Q: What does HSE06+D3(BJ) give for In₄PbGe₃Te₄ in Pm ((001) in-plane biaxial strain of +1.5%)?
A: The atomic volume is 31.6 Å³ per atom.

Q: What does DFT-PBEsol give for U₄B₃C₅ in Pmm2?
A: The atomic volume is 11.3 Å³ per atom.

Q: What does DFT-PBEsol give for YNbS4 in C2/c?
A: The atomic volume is 20.8 Å³ per atom.

Q: What does SevenNet-0 (machine-learned potential) give for antiperovskite Yb₃AlC?
A: The atomic volume is 25.5 Å³ per atom.

Q: What does DFT (r2SCAN) give for MgCu₂SnS₄ in P-42m?
A: The atomic volume is 20.5 Å³ per atom.

Q: What does PET-OMat-S (machine-learned potential) give for TiMnPdCd in Pmmm (remark: doubtful: it relaxed to a cell whose proportions differ from the given one's by over 8%)?
A: The atomic volume is 15.8 Å³ per atom.

Task: estimate the MACE-MPA-0 (machine-learned potential) result for Fe₇InN₂ in P4/mmm.
Answer: atomic volume 11.2 Å³ per atom

Q: What does DFT (r2SCAN) give for Hg2Cd3S5 in R3m?
A: The atomic volume is 25.8 Å³ per atom.

Task: estimate the DFT-PBEsol result for LaFeSi₃ in I4mm.
Answer: atomic volume 16.7 Å³ per atom

Q: What does hybrid DFT (HSE06) give for CsGaSe3 in Cc?
A: The atomic volume is 35.3 Å³ per atom.
As measured, CsGaSe3 (P21/c) has a volume of 32.34 Å³/atom (diffraction).

Q: What does PET-MAD-S 1.6 (machine-learned potential) give for A15 V₃Au ((111) in-plane biaxial strain of +0.75%)?
A: The atomic volume is 14.3 Å³ per atom.
In experiments on unstrained V3Au (Pm-3m), the volume is 15.57 Å³/atom (diffraction).

Task: estimate the HSE06+D3 result for C₅H₄N₂O₃Se₂ in P-1.
Answer: atomic volume 12.1 Å³ per atom